DFT results

According to r2SCAN meta-GGA, tetragonal Cu<sub>3</sub>Pt [I4/mmm, no. 139] has a lattice parameter a of 3.719 Å, a lattice constant c of 14.46 Å, a density of 12.81 g/cm3, an avg. NN distance r<sub>NN</sub> of 2.589 Å and a shortest interatomic distance d<sub>min</sub> of 2.586 Å.

According to r2SCAN meta-GGA, orthorhombic Bi<sub>2</sub>SnBa [Cmcm, no. 63] has a lattice parameter a of 4.898 Å, a b of 12.59 Å, a lattice constant c of 9.170 Å, a density of 7.918 g/cm3, an avg. NN distance r<sub>NN</sub> of 3.305 Å and a shortest interatomic distance d<sub>min</sub> of 3.187 Å.

According to r2SCAN meta-GGA, rhombohedral AlInAsSb [R3m, no. 160] has a lattice parameter a of 4.334 Å and a lattice constant c of 42.71 Å.

At the GGA-PBEsol level, a slab cut parallel to the (001) plane of AuYSi (approximately 12 Å thick, indexed in the unit cell of the ordered structure) shows a lattice parameter a of 4.225 Å, a b of 7.036 Å, an avg. NN distance r<sub>NN</sub> of 2.688 Å and a distance between the outermost atomic planes of 10.45 Å.

Measurements on Y4Ba3O9 (R3) find a = 6.11, c = 25.187 Å (293 K, X-ray and neutron powder diffraction). At the HSE06 hybrid DFT level, rhombohedral Y<sub>4</sub>Ba<sub>3</sub>O<sub>9</sub> [R3, no. 146] shows a lattice parameter a of 6.081 Å and a lattice constant c of 25.41 Å.

According to r2SCAN meta-GGA, the point defect Re<sub>V</sub> in A15 SnV<sub>3</sub> [Pm-3n, no. 223] (1/24 substitution) has a lattice parameter a of 4.934 Å, an average bond length at the dopant site (14 nearest neighbors) of 2.864 Å and a ΔV<sub>atom</sub>/V<sub>atom</sub> of -0.056 %.

At the r2SCAN meta-GGA level, the point defect N<sub>O</sub> (site 3 of 6) in rhombohedral AlInMg<sub>3</sub>O<sub>6</sub> [R3m, no. 160] (1/18 substitution) shows a lattice parameter a of 3.281 Å, a lattice constant c of 40.57 Å, an average bond length at the dopant site (3 nearest neighbors) of 1.913 Å and a ΔV<sub>atom</sub>/V<sub>atom</sub> of 0.550 %.

At the r2SCAN meta-GGA level, the point defect I<sub>S</sub> in trigonal La<sub>3</sub>Se<sub>2</sub>S [P-3m1, no. 164] (1/4 substitution) shows a lattice parameter a of 4.309 Å, a lattice constant c of 10.50 Å, an average bond length at the dopant site (6 nearest neighbors) of 3.225 Å and a ΔV<sub>atom</sub>/V<sub>atom</sub> of 2.734 %.